Simulation summary

| Crystal | Symmetry | System | Functional | Remark | V/N [Å^3/atom] | experiment |
|---|---|---|---|---|---|---|
| Pb4SSe2Te | P2/m | +1.6% isotropic strain within the (001) plane | DFT-r2SCAN | - | 30.6 | - |
| Ni2ZrSi2 | Fmmm | - | DFT-PBEsol | - | 13.4 | Ni2ZrSi2 (I4/mmm): volume 13.61 Å³/atom (diffraction) |
| GaIn3N2As2 | Cm | - | BEEF-vdW | - | 21.0 | - |
| SnTiSc2N | P4/mmm | - | DFT-PBEsol | - | 16.2 | - |
| ZnCuAgSiTeSe3 | P1 | - | PET-OMat-S (machine-learned potential) | - | 24.7 | - |
| Ti4CN2 | I4/mmm | - | rev-vdW-DF2 | - | 11.0 | - |
| 3C-AlN | - | +2% isotropic strain within the (001) plane | MEAM (force field) | - | 10.5 | unstrained AlN (P63mc): volume 10.43 Å³/atom (diffraction) |
| Ru2Ca3Sr5N8 | P1 | - | Hartree-Fock | - | 18.0 | - |
| SnHgAgCuS4 | I-4 | - | DFT-PBEsol | - | 22.3 | - |
| ScRhNiLi | F-43m | - | DFT-r2SCAN | - | 14.0 | - |
| Mg3Sc2La | P4/mmm | - | PET-OMat-S (machine-learned potential) | doubtful: it relaxed to a cell whose proportions differ from the given one's by over 8% | 25.8 | - |
| RuAuCaSi2 | I-4m2 | - | HISS | - | 17.0 | - |
| delafossite GaCuO2 | R-3m | P = 5 GPa | PET-OMat-S+D3(BJ) (machine-learned potential) | - | 10.8 | GaCuO2 (R-3m) at ambient pressure: volume 11.32 Å³/atom (diffraction) |
| Ga2Ru4ScHf5 | I4/mmm | - | PET-OMat-S (machine-learned potential) | - | 17.5 | - |
| Cu2Al2S2TeSe | Cm | - | DFT-PBEsol | - | 19.1 | - |
| YSc2N3 | Immm | - | DFT-PBEsol | - | 12.3 | - |
| CaSnTe2 | P4/mmm | -4.5% biaxial strain in the (001) plane | SOGGA11 | - | 29.0 | - |
| In2CuAuSe4 | I-4 | - | DFT-HSE06 | - | 26.2 | - |
| LaSiAl | P63/mmc | - | rVV10 | - | 23.3 | - |
| Cu4BaAs2 | R-3m | - | DFT-PBEsol | - | 17.3 | volume 18.09 Å³/atom (diffraction) |
| Ru3Ta | I4/mmm | - | DFT-r2SCAN | - | 14.6 | - |
| AgBa2O2I | R-3m | - | DFT-PBEsol | - | 27.7 | - |
| ScYLa2O6 | P-6m2 | - | DFT-r2SCAN | - | 19.7 | - |
| CsRbBr2 | P-3m1 | 2 + 2 superlattice | DFT-PBEsol | - | 42.9 | - |
| ZnPdCa2P2 | P-6m2 | - | vdW-DF-cx | - | 19.6 | - |
| NiGe | P4/nmm | -3% isotropic strain within the (110) plane | SCAN+rVV10 | - | 12.1 | unstrained NiGe (Pnma): volume 13.40 Å³/atom (diffraction) |
| YLa2Mg | P4mm | - | DFT-r2SCAN | - | 32.8 | - |
| TiHfGeSi3 | C2 | - | DFT-r2SCAN | - | 15.5 | - |
| Sc4PAsBi2 | P2/m | - | DFT-HSE06 | - | 22.9 | - |
| Ni2GeSi | Pmc21 | - | DFT-PBEsol | - | 12.5 | - |
| CsAgSe | P4/nmm | - | DFT-HSE06 | - | 31.2 | - |
| Ca2CdWO6 | R3 | - | CHGNet 0.3.0+D3(BJ) (machine-learned potential) | - | 13.4 | - |